First-principles data

rVV10 predicts that monoclinic C16H11BrO in P21/c has a computed direct gap Eg,dir of 1.840 eV. DFT (PBEsol) predicts that tetragonal Pb3Ti2O5F4 in I4/mmm (at 16 GPa) has a computed direct gap Eg,dir of 1.776 eV. DFT (PBEsol) gives triclinic ZnTl3AsSe4 in P1 (remark: doubtful: the gap is so narrow that the bands may be crossed or inverted) a computed direct gap Eg,dir of 0.135 eV. SG4 gives orthorhombic perovskite magnesium metagermanate a computed direct gap Eg,dir of 3.136 eV. In experiments on MgGeO3 (Pbca), the optical gap is 5.68 eV (polycrystal, 295 K, diffuse reflectance).